First-principles data

Formula	Space group	System	Functional	Remark	Result	experiment
Gd2Si2O7	P21/c	-	HSE	-	calculated smallest direct band-gap energy Eg,dir 6.43 eV	-
(100) Hf4Fe4Ge7 surface	I4/mmm, No. 139	-	RPBE	-	H adsorption energy (RPBE) -0.83 eV; ΔE_OH* (RPBE) -1.85 eV; RPBE-calculated ΔE_ads(H) − ΔE_ads(OH) 1.02 eV	-
(100) MgHg2Se3 surface	Imm2, No. 44	-	r2SCAN+rVV10	-	surface formation energy 0.41 J/m2	-
Ba2(C3O3N3)(OCN)	P-1, No. 2	-	an estimate of Ce³⁺'s light (PBEsol ΔSCF and a learned potential's force constants)	-	estimated Ce³⁺ Stokes shift 0.34 eV; estimated spectral width of each of the two luminescence bands of trivalent cerium at 300 K 237 meV	-
YMn8Fe4	Cm	-	r²SCAN	-	calculated Eg 0.00 eV	-
orthorhombic SiS2	-	-	HSE06+D3	-	calculated Eg 3.75 eV	-
MnFe2Co3	P4/mmm, No. 123	-	r²SCAN	-	elongation ratio of the Wulff shape 1; degree of flatness of the equilibrium particle shape 1.1; area-weighted mean surface energy from the Wulff construction 2.71 J/m2; formation energy E_f of 5 nm NPs 0.017 eV per atom; particle sphericity from the Wulff construction 0.96	-
(210) MgB4 surface	Pnma, No. 62	-	the study of adsorption in HSE06 (starting from r2SCAN's structures)	-	HSE06 adsorption energy of O -1.89 eV; HSE06 adsorption energy of S -1.60 eV; E_ads(O) − E_ads(S) (HSE06) -0.29 eV	-
(201) AgBiTe surface	C2/m, No. 12	-	r2SCAN+rVV10	perhaps lowered by a distortion	surface formation energy 0.36 J/m2	-
CuGa5Se8	P-42m	(001) surface	r²SCAN	-	ionization potential (IP) 5.51 eV	-
Y2CuSe	Cmcm, No. 63	-	r²SCAN	-	volumetric mass density 5.78 g/cc; decomposition energy (negative if stable) 13 meV atom⁻¹; cohesive energy of the solid 4.81 eV per atom; density of states at the Fermi level 0.52 per eV per atom	-
ordered Sr0.2Ca0.8O	C2/m, No. 12	-	HSE	-	calculated smallest direct band-gap energy Eg,dir 5.48 eV; calculated electronic band gap Eg with SOC included 5.14 eV	-
D03 Ta3W	Fm-3m, No. 225	-	GGA-PBEsol	-	bulk modulus B 235 GPa	-
Sn3WO6	R-3, No. 148	-	HSE	-	relative mass loss Δm/m0 for the first O2 release step 5.0 %	-
Li2BaSiS4	I-42m, No. 121	-	r²SCAN	-	bulk modulus B 44 GPa	-
ordered MgGeAs0.5P1.5	C2, No. 5	-	HSE	-	E_form -0.37 eV per atom	-
(211) B2 RuGa surface	-	-	r²SCAN	-	surface formation energy 2.15 J/m2	-
LiBaP	P63/mmc	(10-12) surface	r²SCAN	on (10−12), C next to Ba and Li, H to Ba, Li and P	kinetic barrier to dissociative adsorption of CH4 gas with the r2SCAN meta-GGA 0.837 eV; r2SCAN activation energy for dissociation of adsorbed CH4 0.99 eV; r2SCAN saddle-point energy for CH4 dissociation 0.84 eV	-
(33-1) MgBe2Te3 surface	Cc, No. 9	-	r²SCAN	-	surface formation energy 0.38 J/m2	-
Ca3Bi4	Cmcm, No. 63	-	r2SCAN+rVV10	-	volumetric mass density 7.11 g/cc; decomposition energy (negative if stable) 48 meV atom⁻¹; cohesive energy of the solid 3.17 eV per atom; density of states at the Fermi level 0.38 per eV per atom	-
(0001) InSe surface	P-3m1, No. 164	-	r2SCAN+rVV10	-	ionization potential (IP) 5.85 eV	-
V6O13	Fmmm, No. 69	-	r²SCAN	-	volumetric mass density 3.97 g/cc; decomposition energy (negative if stable) 11 meV atom⁻¹; cohesive energy of the solid 6.00 eV per atom; density of states at the Fermi level 0.28 per eV per atom	V6O13 (monoclinic, C2/m): density 3.9 g/cm³
AgGa7Si8O28	P1	-	r²SCAN	-	bulk modulus B 126 GPa	-
Na2In2SiS6	Cc, No. 9	-	r²SCAN	-	volumetric mass density 2.98 g/cc; decomposition energy (negative if stable) -17 meV atom⁻¹; cohesive energy of the solid 3.69 eV per atom	density 3.065 g/cm³ (monoclinic, single crystal, calculated from cell, X-ray)
NiAs2O4	P42/mbc, No. 135	-	r2SCAN+U	-	G 31 GPa; modulus of elasticity in tension 81 GPa	-
CrMnB3	Cmcm	-	r²SCAN	the magnetic order is undecided	net magnetization 0.00 μB per atom	-
MgNi2Bi4	Cmcm, No. 63	-	r2SCAN+rVV10	-	volumetric mass density 9.69 g/cc; decomposition energy (negative if stable) -26 meV atom⁻¹; cohesive energy of the solid 3.23 eV per atom; density of states at the Fermi level 0.41 per eV per atom	-
6H-SiC	-	B substitutional on C	the study of a defect in DD-RSH-CAM (in r2SCAN's lattice)	-	donor ionisation energy EC − ED calculated with DD-RSH-CAM 2.74 eV; DD-RSH-CAM acceptor ionisation energy of the defect, measured from the valence band edge 1.14 eV; deepest defect level from the nearest band edge (DD-RSH-CAM) 1.14 eV	-
(110) Ca2NiAlO5 surface	Ima2, No. 46	-	r²SCAN	on the second side of (110), next to Ca, Ni and O	r2SCAN activation energy for dissociation of adsorbed H2 0.45 eV; kinetic barrier to dissociative adsorption of H2 gas with the r2SCAN meta-GGA 0.34 eV; r2SCAN saddle-point energy for H2 dissociation 0.34 eV	-
Mg23Zn8WTe32	P-42m, No. 111	-	r2SCAN+rVV10	-	largest site-resolved magnetic moment 2.36 Bohr magnetons; saturation magnetic polarisation Js 0.00 T; FM stabilisation energy against the most favourable competing order -1 meV per magnetic atom	-
Ca3PbTi8F40	Cm	-	PBE0	-	calculated Eg 6.16 eV	-
TbCu4Au	F-43m, No. 216	-	r²SCAN	-	mean atomic volume 14.7 Å^3/atom	-